Calculated properties

compound; symmetry; case; experiment; theory; result
CrB-type YGe; -; -; -; DFT-r2SCAN; "density 5.90 g/cm³; E_hull (compound itself excluded from the hull) -37 meV/atom; E_coh per atom 4.98 eV/atom; total DOS at the Fermi energy 0.44 per eV per atom"
molybdenum diphosphide; #194; -; MoP2 (orthorhombic Cmc21): band gap = 0 eV (metallic, no gap); DFT-r2SCAN; theoretical band-gap energy 0.1 eV
NaLiSnTeO6; R3; -; -; DFT-HSE06; theoretical band-gap energy 3.3 eV
TaO₂(OCN); #7; -; -; rVV10; net spin moment 0.0 μB/atom
BaHfN₂; #129; -; -; DFT-r2SCAN; "density 7.97 g/cm³; E_hull (compound itself excluded from the hull) -115 meV/atom; E_coh per atom 6.07 eV/atom"
antiperovskite Y₃InC; -; -; -; DFT-r2SCAN; V/N 24 Å^3/atom
LiIr₂Be; #225; -; -; DFT-PBE; "smallest unscreened plasma frequency for any polarisation direction 10.05 eV; largest principal value of the plasma frequency tensor 10.05 eV; √⟨v_F²⟩ 7.32 10⁵ m/s; ρ × λ 3.9 10⁻¹⁶ Ω m²; ρλ figure of merit along the optimum axis 3.9 10⁻¹⁶ Ω m²; (ρλ)_max (worst axis) 3.9 10⁻¹⁶ Ω m²"
Sr6Mg2(CO4)(BO3)4; Fd-3; -; -; DFT-HSE06; theoretical min. direct gap 5.05 eV
Co₂CrO₆; #162; -; -; DFT-r2SCAN; net spin moment 0.0 μB/atom
ScOCl; P-6m2; -; ScOCl (Pmmn): formation enthalpy = -957.3 kJ/mol (298 K); r²SCAN+rVV10; formation energy -3.1 eV/atom
α-molybdenum monoboride; -; -; density = 8.8 g/cm³ (α); DFT-r2SCAN; "density 8.58 g/cm³; E_hull (compound itself excluded from the hull) -106 meV/atom; total DOS at the Fermi energy 0.32 per eV per atom"
niobium; #229; -; volume = 17.98 Å³/atom (diffraction); DFT-r2SCAN; V/N 18 Å^3/atom
copper zinc silicon sulfide; #7; -; -; r²SCAN+rVV10; formation energy -0.7 eV/atom
CaZrAl4; R-3m; -; -; DFT-r2SCAN; net spin moment 0.0 μB/atom
ordered Cd₀.₂Zn₀.₈S; #156; -; -; DFT-r2SCAN; "maximum directional lattice thermal conductivity at room temperature from the Boltzmann transport equation with r2SCAN 12.39 W/m-K; phonon mean free path at 50% cumulative lattice thermal conductivity at room temperature (BTE, r2SCAN) 127.9 nm; directionally averaged lattice thermal conductivity κl at room temperature for a monoisotopic composition (Peierls–Boltzmann equation, r2SCAN) 11.52 W/m-K; r2SCAN BTE 4ph share of heat-carrying phonon scattering at room temperature 19 %"
LiZn₂; #227; -; -; r²SCAN, from the optical spectrum; intraband plasma energy ħω_p 6.14 eV
BaCo₄Si₂P₁₀; #12; -; -; DFT-r2SCAN; "density 5.01 g/cm³; E_coh per atom 4.29 eV/atom; total DOS at the Fermi energy 0.035 per eV per atom"
NdRuSi₃; #107; -; -; DFT-PBEsol; PBEsol orientation-averaged coefficient of linear thermal expansion α at room temperature in the full quasiharmonic approximation 9.2 ×10⁻⁶ K⁻¹
LiSrBi; #194; -; -; r²SCAN+rVV10; "hole effective mass in the heaviest direction 0.77 m₀; energy separation to the next band at the valence band maximum 0.14 eV; minimum CB to CB+1 separation ΔE_min around the CBM 0.52 eV; smallest separation ΔE_min to the next band for near-edge hole states 0.06 eV; averaged effective mass of the heavier carrier type (electron or hole) 0.37 m₀; electron vs. hole anisotropy contrast 24.2"
zircon-type PbThV₂O₈; #119; -; -; DFT-r2SCAN; "hole effective mass in the heaviest direction 1.55 m₀; energy separation to the next band at the valence band maximum 1.27 eV; minimum CB to CB+1 separation ΔE_min around the CBM 0.39 eV; smallest separation ΔE_min to the next band for near-edge hole states 1.10 eV; Nv*K* (electrons) 0.9"
ZrNCl; R-3m; -; band gap = 3.0 eV; DFT-HSE06; theoretical band-gap energy 2.7 eV
α-vanadium(V) oxide; #59; -; smallest direct gap = 2.3 eV (powder, diffuse reflectance); DFT-HSE06; theoretical min. direct gap 3.63 eV
Ca₂Hg₂Te; #166; -; -; DFT-r2SCAN; "density 6.96 g/cm³; E_hull (compound itself excluded from the hull) 118 meV/atom; E_coh per atom 2.44 eV/atom; total DOS at the Fermi energy 0.33 per eV per atom"
KC2O3F3; Pm; element: O; -; DFT-r2SCAN; mean screening shift of the O 1s core level 4.09 eV
BaAg₂Bi₂; #129; -; -; r²SCAN+rVV10; V/N 29 Å^3/atom
Li4BN2(N3); C2/m; -; -; DFT-HSE06; "theoretical min. direct gap 4.12 eV; density 1.68 g/cm³"
Sc₂ZrO₅; #63; -; -; DFT-r2SCAN; "high-frequency dielectric constant ε∞ 3.97; lowest zone-center optical phonon frequency 117 cm^-1; ω_max(Γ) with LO–TO splitting 827 cm^-1; mean wavenumber of the polar vibrational modes 344 cm^-1"
Cs₂PbSnF₆; #146; -; -; r²SCAN+rVV10; theoretical band-gap energy 3.9 eV
PtGeS; Pca21; -; -; HSE06 with spin-orbit coupling; theoretical band-gap energy 1.4 eV
LiZn₄P₃; #166; temperature: 300; -; PET-OMAD, anharmonic (SCPH), at 300 K (on a structure that the potential relaxed and DFT didn't); volume at room temperature from SCPH with a machine-learned potential 17.09 Å^3/atom
KNa2In2As3; P-4m2; -; -; DFT-r2SCAN; "density 4.14 g/cm³; E_hull (compound itself excluded from the hull) 104 meV/atom; E_coh per atom 2.52 eV/atom"
PaTaTc₂; #225; -; -; DFT-r2SCAN; V/N 18 Å^3/atom